At the hybrid DFT (HSE06) level, AlOCl (Pmmn) shows a lattice parameter along the a axis of 3.142 Å, a unit-cell parameter b of 3.623 Å and a lattice parameter c of 8.804 Å. In the lab, AlOCl (Pmmn) shows a = 3.61, b = 3.62, c = 7.67 Å (diffraction, on the paper's own axes).